Calculated properties

Task: estimate the PET-OMAD-S (machine-learned potential) result for Au1 In1 Sn1 (Amm2) (+2% uniaxial deformation along [001], cell otherwise fixed).
Answer: strain energy per atom 2.243 meV/atom and axial stress under uniaxial loading (tensile positive) 1.413 GPa

Task: estimate the r2SCAN result for Co1 O4 P1 (Pnma).
Answer: magnetic moment 0.00 Bohr magnetons per atom

Task: estimate the PBE result for Zr2N2O (Cc).
Answer: harmonic mean of the directional hole effective masses 1.143 m_e

Experimentally, LiNbO3 (R3c) has a volume of 10.62 Å³/atom (293 K, diffraction).
Task: estimate the PET-OMAD-S (machine-learned potential) result for ferroelectric LiNbO3 (R3c).
Answer: volume 10.5 Å³/atom

Q: What does WC give for Ge1 Hg1 O3 (R32) (biaxial ε_∥ = -1%, (0001) plane)?
A: The calculated band gap is 0.00 eV.

Task: estimate the r2SCAN result for N2 Ti1 Zr1 (P4/mmm) (at p = 3 GPa).
Answer: volume 10.8 Å³/atom

Task: estimate the SevenNet-0 (machine-learned potential) result for 10H-SiC (P3m1) (+1% uniaxial strain along [0001]).
Answer: strain energy per atom 1.263 meV/atom and axial stress under uniaxial loading (tensile positive) 3.844 GPa

Task: estimate the PET-OMat-S (machine-learned potential) result for N1 Sc3 Te3 (P-62m).
Answer: bulk elastic modulus 46 GPa

Task: estimate the MACE-MPA-0 (machine-learned potential) result for Cl3 P1 Y2 (P4/mmm) (biaxial ε_∥ = +0.75%, (100) plane).
Answer: strain energy per atom 1.367 meV/atom and average in-plane normal stress (+ tensile, − compressive) 1.033 GPa

In experiments on SbNbO4 (Pna21), the volume is 13.47 Å³/atom (diffraction).
Task: estimate the SevenNet-0 (machine-learned potential) result for SbNbO4 (Pnna).
Answer: volume 14.4 Å³/atom

Task: estimate the PBE+D3(BJ) result for Al1 B2 P3 (P3m1).
Answer: volume 15.2 Å³/atom

Task: estimate the PET-OMat-S (machine-learned potential) result for Mn6AlBSb (P-6).
Answer: elastic modulus C44 74.73 GPa

Task: estimate the PBE result for Co1 Ni2 P3 (Cmc2_1).
Answer: volume 12.2 Å³/atom

Q: What does optB88-vdW give for Ir11Ni (P-6m2) (+1.2% uniaxial strain along [1-100])?
A: The electronic density of states near the Fermi level (within about 0.4 eV) is 1.333 states/eV per atom.

Q: What does r2SCAN give for Hf2 O8 Si1 Zr1 (P2)?
A: The theoretical density is 6.687 g/cm^3, the ⟨d_NN⟩ is 1.908 Å, the lattice constant a is 5.442 Å, the lattice parameter b is 5.470 Å, the cell parameter along the c axis is 5.715 Å and the interaxial angle β in the conventional cell is 118.1 degrees.

Q: What does SevenNet-0 (machine-learned potential) give for Ca1 Cu1 O2 (P4/mmm)?
A: The volume is 12.0 Å³/atom.

Q: What does PBEsol give for Ni1 Ru1 Si4 (R-3m) (at p = 2.5 GPa)?
A: The lattice constant a is 3.840 Å, the cell parameter along the c axis is 19.31 Å, the theoretical density is 5.496 g/cm^3, the ⟨d_NN⟩ is 2.339 Å, the shortest Ni–neighbor distance in the first coordination shell is 2.313 Å and the d_max from Ni to its first coordination shell is 2.352 Å.

Q: What does LDA give for Bi1 Pb1 (P4/mmm) (-3% (110) biaxial strain, out-of-plane dimension fixed)?
A: The electronic density of states near the Fermi level (within about 0.2 eV) is 0.517 states/eV per atom and the mean carrier speed at the Fermi energy is 11.19 10⁵ m/s.

Task: estimate the PBEsol result for NbV2In (Ama2) (+1.5% biaxial strain in the (001) plane).
Answer: electronic density of states near the Fermi level (within about 0.2 eV) 1.445 states/eV per atom

Q: What does PBE+D3(BJ) give for Mo4S5Se3 (Pm) (remark: doubtful)?
A: The conduction-band effective mass is 0.66 m_e.

Q: What does r2SCAN give for an ultrathin sheet of Cd1 F2 (uniaxial strain of +3.2% parallel to the shortest primitive vector) (remark: doubtful)?
A: The harmonic mean of the directional hole effective masses is 2.159 m_e.

Experimentally, Si3N4 (Fd-3m) has a band gap of 4.85 eV (powder, soft X-ray emission and absorption).
Q: What does BLYP give for γ-Si3N4 (Fd-3m)?
A: The calculated minimum direct energy gap is 3.598 eV.

Task: estimate the SCAN result for Bi3 Sb1 Se1 Te5 (Cm) (remark: doubtful: it includes the strain energy of another functional's geometry).
Answer: ΔH_f -0.15 eV per atom

Q: What does PBE give for In2 N5 Sc3 (R-3m) (biaxial ε_∥ = +1.5%, (0001) plane) (remark: without LO-TO splitting)?
A: The top zone-centre optical mode is 585 1/cm.